Simulation summary

Compound & experimental value & Theory & Polycrystalline shear modulus in the Voigt-Reuss-Hill approximation [GPa] & Young's modulus E in the Hill approximation [GPa] & Poisson's ratio (Hill) & Polycrystalline P-wave velocity [km s⁻¹] & Polycrystalline transverse sound velocity [km s⁻¹] & Debye temperature (elastic) [K] \\
\hline
FeB-type lanthanum monosilicide & Debye temperature = 317 K (ceramic, calorimetric, heat capacity) & PET-OMAD-S (machine-learned potential) & 31.83 & 82.29 & 0.293 & 4.406 & 2.385 & 271.8 \\